Within LDA, Fe3Pt (P4/mmm) is found to have a formation energy of 0.0 eV/atom.
Mg3HgS3Se (Amm2) (on the lattice of Cd3HgS3Se) was studied in v2-sregTM, where its hole mass (harmonic mean over directions) equals 0.507 m_e.
Within vdW-DF-cx, tetragonal Ag₄Mg₅Al (P4/mmm) (remark: doubtful: it includes the strain energy of another functional's geometry) is found to have a formation energy of -0.2 eV/atom.
triclinic C₁₂H₂₄N₂S₂ (P1̄) (under 1.5 GPa) was studied in evGW0@r²SCAN, where its calculated band gap equals 4.6 eV.
monoclinic C₁₄H₁₄Cl₂N₂O₄Pt (C2/c) (under 4.5 GPa) was studied in r²SCAN+rVV10, where its calculated band gap equals 2.4 eV.
tetragonal CaCrCoC₂ (I4̄m2) was studied in LDA, where its magnetic moment equals 0.0 μB/atom.
monoclinic ScAgV₂O₇ (C2) (-1.6% axial strain in the [100] direction) was studied in PET-OMat-S (machine-learned potential), where its volume equals 14 Å³/atom.
rhombohedral TiSn₂S₃Se₃ (R3) (-2% axial strain in the [112̄0] direction) was studied in MS-PBEl (remark: doubtful: the gap is so narrow that the bands may be crossed or inverted), where its calculated smallest direct gap equals 0.721 eV.
hexagonal Ni₃Sb (P6₃/mmc) (under 5 GPa) was studied in r2SCAN, where its lattice constant a equals 5.188 Å, its lattice constant c equals 4.203 Å, its density equals 10.10 g/cm³, its mean distance to the nearest neighbour equals 2.544 Å, its shortest distance from Sb to its first shell of neighbours equals 2.594 Å and its longest distance from Sb to its first shell of neighbours equals 2.603 Å.
Within vdW-DF2, orthorhombic Y₃Cu₄Ge₄ (Immm) (remark: doubtful: it includes the strain energy of another functional's geometry) is found to have a formation energy of -0.5 eV/atom.
Within PBEsol, monoclinic Mo₂WCo₃AlGe₂ (Pm) is found to have a density of 10.22 g/cm³, a mean distance to the nearest neighbour of 2.412 Å, a lattice constant a of 6.133 Å, a lattice constant b of 3.609 Å, a lattice constant c of 6.136 Å and a β of the conventional cell of 119.8 °.
tetragonal Cs₂AlH₄F (P4/mmm) was studied in HSE06, where its calculated smallest direct gap equals 3.468 eV and its median energy of the optical transitions equals 10.44 eV.
hexagonal BiTiO₃ (P6₃/mmc) was studied in PBEsol, where its reflectance at 589 nm equals 8.678 %, its refractive index at 589 nm equals 1.416, its extinction coefficient at 589 nm equals 0.604, its refractive index at 193 nm equals 1.844 and its extinction coefficient at 193 nm equals 1.613.
Within r²SCAN+rVV10, tetragonal trinickel aluminide (I4/mmm) (remark: doubtful: the average over energy may be far from the value at the Fermi level itself, and can even change the other way) is found to have a density of states within about 0.2 eV of the Fermi level of 1.282 states/eV per atom.
HfGeO4 (I41/a) (-1.2% biaxial strain in the (110) plane) was studied in HSE06, where its calculated smallest direct gap equals 6.324 eV and its median energy of the optical transitions equals 11.71 eV.
cubic cesium auride (Pm3̄m) was studied in PBEsol, where its mean electronic relative permittivity equals 6.123, its long-wavelength refractive index (mean over directions) equals 2.474 and its birefringence (extraordinary less ordinary index) equals 0.000.
Experimentally, CuGaS2 (I-42d) has a band gap of 2.4 eV. Within PBE0-1/3, chalcopyrite copper gallium sulfide is found to have a calculated smallest direct gap of 3.614 eV.
Within r2SCAN, tetragonal Sc₅SnSe₄ (I4/m) is found to have a lattice constant a of 8.791 Å, a lattice constant c of 5.573 Å, a density of 5.085 g/cm³ and a mean distance to the nearest neighbour of 2.757 Å.
Within PET-OMat-S (machine-learned potential), tetragonal W₃MoCu₂Ga₁₀ (P4/mmm) is found to have an elastic constant C44 of 70.80 GPa, a Poisson's ratio (Hill average) of 0.261, a longitudinal speed of sound in a polycrystal of 4.944 km/s, a transverse speed of sound in a polycrystal of 2.811 km/s and an elastic Debye temperature of 377.1 K.
monoclinic HfWV₂C₄ (C2/m) was studied in LDA, where its density of states within about 0.2 eV of the Fermi level equals 0.437 states/eV per atom.
In the lab, MgV2O6 (C2/m) shows a highest zone-centre phonon of 925 cm⁻¹ (powder, Raman). Within PBEsol, MgV2O6 (C2/m) (remark: without LO-TO splitting) is found to have a highest zone-center phonon of 1009 cm-1.
tetragonal Co₃Cu₂Pd₂Ni (P4̄m2) (in the Co₃Pt₂Pd₂Ni lattice) was studied in PBEsol, where its magnetic moment equals 0.8 μB/atom.
Within r2SCAN, tetragonal NaLaZr₂O₆ (P4/mmm) (remark: doubtful) is found to have a hole mass (harmonic mean over directions) of 1.682 m_e.
Within PBEsol, Pb6CdS7 (I4/mmm) (+1% biaxial strain in the (001) plane) is found to have a calculated band gap of 0.5 eV.
tetragonal Ca₂Ag₅Al₂ (P4/mmm) was studied in PBEsol, where its formation energy equals -0.2 eV/atom.
Within MN15-L, cubic Ir₃Ge (Fm3̄m) is found to have a density of states within about 0.2 eV of the Fermi level of 1.140 states/eV per atom and a mean Fermi velocity of 2.859 10⁵ m/s.
hexagonal HfSSe (P6₃mc) was studied in HSE06, where its electron effective mass equals 0.56 m_e.
Within r²SCAN+rVV10, K3MnCl5 (I4/mcm) is found to have a volume of 27 Å³/atom.
Ca4MgSe5 (R-3m) was studied in MACE-MPA-0 (machine-learned potential), where its bulk modulus equals 52 GPa.
As measured, unstrained Ge (P43212) has a volume of 20.45 Å³/atom (diffraction). Within r²SCAN+rVV10, germanium-III (+1% isotropic strain within the (001) plane) is found to have a volume of 21 Å³/atom.
tetragonal FePt₆Zn (P4/mmm) was studied in PBEsol, where its lattice constant a equals 3.865 Å, its lattice constant c equals 7.715 Å, its density equals 18.61 g/cm³ and its mean distance to the nearest neighbour equals 2.715 Å.
Within HSE06, CoSi2 (C2/m) is found to have a calculated band gap of 0.0 eV.